crystal & symmetry & case & experimental value & theory & remark & computed band gap [eV] \\
\hline
Ga2BaSi2 & Cmcm & (100) slab, 4.3 Å thick film & - & LDA & - & 0.00 \\
InAg2BS4 & I-4 & (100) slab, 8.3 Å thick film & - & HISS & - & 2.61 \\
Sr6GeN2 & C2/m & (110) slab, 9.5 Å thick film & - & HSE12s & - & 0.00 \\
PtCoZr4 & P4/mcc & - & - & HSE06 & - & 0.00 \\
Cu2AgPt & P4/mmm & (110) slab, 3.9 Å thick film & - & HISS & - & 0.00 \\
Bi4Sc4TeSe3 & I4mm & - & - & HSE12s & - & 0.00 \\
Cu2AgCo3 & P3m1 & (11-20) slab, 5.1 Å thick film & - & r2SCAN & - & 0.00 \\
calcium hexafluorotitanate (CaTiF6) & Fm-3m & (001) slab, 8.2 Å thick film & - & HISS & - & 8.17 \\
ReLi5N4 & Pmmn & - & - & HSE06 & doubtful & 1.34 \\
Zn2SnSb2 & I4cm & - & - & BLYP & - & 0.00 \\
GaCo6Fe5 & Immm & (001) slab, 6.0 Å thick film & - & PBEsol+DMFT & - & 0.00 \\
Ga2In3P5 & I-4m2 & (100) slab, 8.0 Å thick film & - & sX-LDA & - & 1.51 \\
MoWS2Se2 & Pmc21 & atomically thin sheet, 2 ML & MoWS2Se2 (alloy, P63/mmc): optical gap = 1.74 eV (nanostructure, UV-Vis absorbance) & HSE06+D3(BJ) & - & 1.79 \\
Pd4Pt5Ru & P4/mmm & (110) slab, 7.7 Å thick film & - & r²SCAN+SOC & - & 0.00 \\
SrCoRuGe2 & I-4m2 & (100) surface, 6.2 Å film & - & HSE06 & - & 0.00 \\
Ni3PtFe3 & I4mm & - & - & HSE06 & - & 0.00 \\